Crystal & Symmetry & System & experiment & Functional & Remark & Result \\
\hline
Mg$_3$ICl$_5$ & P31m, trigonal & $\mathrm{Cl_{i}}^{×}$, calculated in a cell of 27 atoms & - & r2SCAN+D3(BJ) & - & theoretical largest gap near E$_F$ 4.046 eV; theoretical energy of the lowest unoccupied state relative to the highest occupied state 1.125 eV \\
GeBiSbTe4 & R3m, #160 & nanosheet, layer count 1 & - & optB88-vdW & doubtful & E$_{vac}$ − E$_{CBM}$ 4.51 eV \\
tetragonal STO & - & (100) facet, 11.0 Å slab & SrTiO3 (Pm-3m): electron affinity 3.9 eV & DFT (PBEsol) & - & E$_{vac}$ − E$_{CBM}$ 3.77 eV \\
Cd$_3$Te$_2$Se & Cm, monoclinic & - & - & DFT (r2SCAN) & - & avg. distance from Te to its 4 NNs 2.824 angstrom \\
Si$_2$CGe & R3m, rhombohedral & (11-20) facet, 3.5 Å slab & - & PW91 & - & theoretical bandgap 0.85 eV \\
hexagonal close-packed aluminum & - & $\mathrm{N_{i}}^{×}$, calculated in a cell of 36 atoms & - & DFT (r2SCAN) & - & density of electronic states g(E) within roughly 0.4 eV on either side of the Fermi level 0.371 states/eV per atom \\
Cu$_2$La$_2$SrBaB$_2$O$_{10}$ & P4, tetragonal & - & - & DFT (PBEsol) & - & D$_{calc}$ 5.999 g/cm^3; average distance from each atom to its closest neighbor 1.840 angstrom; length of lattice vector a 5.485 angstrom; cell length c 7.465 angstrom; avg. distance from Ba to its 8 NNs 2.829 angstrom; avg. distance from Sr to its 8 NNs 2.745 angstrom \\
Sc2SeTeS & - & sheet & - & PET-OMAD-S (machine-learned potential) & - & formation energy -1.54 eV per atom \\
ilmenite-type magnesium metagermanate & - & - & volume 9.67 Å³/atom (diffraction) & rigid-ion Morse (force field) & - & average volume per atom 9.9 A^3/atom \\
Ir$_2$P (diiridium phosphide) & - & (111) film, around 10 Å in thickness & - & DFT (PBE) & - & length of lattice vector a 3.953 angstrom; average distance from each atom to its closest neighbor 2.391 angstrom; distance between the outermost atomic planes 7.839 angstrom \\
Al$_2$Ga$_4$P$_3$As$_3$ & Cm, monoclinic & - & - & GFN1-xTB (tight binding) & - & average volume per atom 22.6 A^3/atom \\
MgZnO2 & P3m1 & (11-20) surface, 6.6 Å film & - & CHGNet 0.3.0 (machine-learned potential) & - & surface energy σ 1.00 J/m2 \\
CoCu2 & I4/mmm & (001) surface, 11.0 Å film & - & DFT (PBEsol) & - & surface energy σ 1.89 J/m2 \\
Cu$_3$Co$_2$ & Immm, orthorhombic & - & - & PET-OMat-S (machine-learned potential) & - & average volume per atom 11.5 A^3/atom \\
ordered Ta$_{0.5}$Nb$_{0.5}$P$_2$ & Cm, monoclinic & (010) facet, 6.5 Å slab & - & DFT (PBE) & - & WF 4.38 eV \\
NiSi & Pmmn & (010) surface, 11.5 Å film & - & PET-OMat-S (machine-learned potential) & - & surface energy σ 1.65 J/m2 \\
Cd$_3$ZnTeSe$_3$ & R3m, rhombohedral & - & - & r2SCAN+D3(BJ) & - & hole effective mass m$_h$* harmonically averaged over directions 0.247 m₀; E$_{mix}$ (ref. ZnCd$_3$Te$_4$ and ZnCd$_3$Se$_4$, both P-43m) 12.85 meV per atom \\
Ni5Pd3Ag2Cu2In4 & Cm & - & - & DFT (r2SCAN) & - & density of electronic states g(E) within roughly 0.4 eV on either side of the Fermi level 0.525 states/eV per atom; E$_{mix}$ (ref. Ni$_4$AgCuIn$_2$ and Pd$_4$AgCuIn$_2$, both Pm) 15.25 meV per atom \\
Pt$_2$PBr & R3m, rhombohedral & sheet, 2-layer stack & - & PBE+rVV10L & doubtful & E$_{vac}$ − E$_{CBM}$ 5.38 eV \\
cubic sodium bismuthide & - & (110) facet, 8.1 Å slab & - & DFT (PBEsol) & - & surface energy σ 0.41 J/m2 \\
In$_4$TeSe$_2$S & Pm, monoclinic & - & - & HSE06+D3(BJ) & - & theoretical bandgap 1.00 eV \\
ordered InP$_{0.5}$As$_{0.5}$ & P3m1, trigonal & - & - & DFT (PBEsol) & doubtful: the gap is so narrow that the bands may be crossed or inverted & theoretical bandgap 0.06 eV \\
Na6PbO5 & I4mm & (100) surface, 11.7 Å film & - & PET-OMAD-S+D3(BJ) (machine-learned potential) & - & surface energy σ 1.31 J/m2 \\
Mo$_2$WGe$_4$Si$_2$ & C2/m, monoclinic & - & - & DFT (PBEsol) & - & theoretical bandgap 0.00 eV \\